Calculated properties

At the DFT-r2SCAN level, Ni3Zn2Sn (P-3m1) shows a V/N of 12.9 Å3/atom. According to DFT-PBEsol, Co₄NiPt₄ (I4/mmm) has a V/N of 12.7 Å3/atom. At the r²SCAN+rVV10 level, C₃H₆MoN₂O₆ (P2₁/m) (pressure: 1.5 GPa) shows a V/N of 9.7 Å3/atom. Experiment gives C3H6MoN2O6 (P21/m) at ambient pressure a volume of 10.82 Å³/atom (173 K, diffraction). According to DFT-HSE06, SrTaNO2 (Ima2) (-1.5% biaxial strain in the (001) plane) has a V/N of 12.8 Å3/atom. At the SevenNet-l3i5 (machine-learned potential) level, Al₂BaO₈Sn₂ (P3̄) shows a V/N of 18.0 Å3/atom. At the DFT-HSE06 level, lithium metavanadate (LiVO₃) (R3̄) shows a V/N of 9.7 Å3/atom. According to PET-MAD-S 1.6 (machine-learned potential), Ge₄HfTa₄TiZr₂ (P4mm) (+1% axial strain in the [100] direction) has a V/N of 18.2 Å3/atom. At the DFT-HSE06 level, KO₃Ru (P2₁/c) (-0.5% biaxial strain parallel to (001)) shows a V/N of 20.0 Å3/atom. At the DFT-PBEsol level, AgAl₃Mg₄ (P4/mmm) shows a V/N of 18.6 Å3/atom. At the DFT-PBEsol level, Sc₄Se₃Sn (Cmmm) (-2.25% biaxial strain parallel to (010)) shows a V/N of 20.1 Å3/atom. According to rVV10, carbon disulphide (CS₂) (P4₂/mnm) has a V/N of 25.8 Å3/atom. At the r²SCAN+D3(BJ) level, S₅Sn₄Te₃ (P3m1) shows a V/N of 26.3 Å3/atom. According to DFT-PBEsol, Co₂VY₂ (Immm) has a V/N of 17.5 Å3/atom. At the rev-vdW-DF2 level, Ge₂SeTe (Pmn2₁) (+2.4% biaxial strain parallel to (010)) shows a V/N of 27.0 Å3/atom. According to PET-MAD-S 1.6 (machine-learned potential), Fr2AsOF5 (I4mm) (-1.6% uniaxial strain along [110]) has a V/N of 21.1 Å3/atom. According to DFT-r2SCAN, AsIn₄N₂P (Pmm2) (pressure: 3 GPa) has a V/N of 20.1 Å3/atom. At the DFT-PBEsol level, MoTi₃ (Cmcm) shows a V/N of 15.9 Å3/atom. At the MACE-MPA-0 (machine-learned potential) level, fergusonite lutetium orthoniobate (C2/c) shows a V/N of 12.2 Å3/atom. According to DFT-HSE06, BGaIn₂P₄ (I4̄2m) has a V/N of 20.1 Å3/atom. At the MS1 level, In3Ga2Sb5 (I-4m2) shows a V/N of 32.6 Å3/atom. According to DFT (LDA), Ag₃Cr (Pm3̄m) has a V/N of 15.8 Å3/atom. At the DFT (LDA) level, PdNiSn (P4/nmm) shows a V/N of 15.2 Å3/atom. According to B3LYP+SOC, Ni₅U (F4̄3m) (+1% biaxial strain parallel to (001)) has a V/N of 13.2 Å3/atom. At the DFT-HSE06 level, AgGaSe2O8 (C2/m) shows a V/N of 14.2 Å3/atom. At the DFT-PBEsol level, Al₃As₂InSb₂ (R3m) (-2.25% biaxial strain parallel to (0001)) shows a V/N of 26.3 Å3/atom. According to PET-MAD-S 1.6+D3(BJ) (machine-learned potential), C₈H₁₆N₂O₈S₂ (P1̄) (pressure: 4.5 GPa) has a V/N of 7.7 Å3/atom. In experiments on C8H16N2O8S2 (P-1) at ambient pressure, the volume is 9.32 Å³/atom (295 K, diffraction). According to DFT-HSE06, CoGeHfLi (F4̄3m) has a V/N of 13.1 Å3/atom. According to rev-vdW-DF2, S₇Sn₅ (P3̄m1) (-0.8% biaxial strain parallel to (0001)) has a V/N of 23.3 Å3/atom. According to SevenNet-l3i5+D3(BJ) (machine-learned potential), NbO₄Rb₃ (I4̄2m) (+4.5% biaxial strain parallel to (100)) has a V/N of 24.9 Å3/atom. At the Stillinger-Weber (force field) level, Hg3Se2Te (P31m) shows a V/N of 29.9 Å3/atom. According to DFT-PBEsol, Cr₂Ge₂Th (I4/mmm) has a V/N of 17.8 Å3/atom. At the DFT-PBEsol level, Cu₂PtSc₂ (I4/mmm) shows a V/N of 15.7 Å3/atom.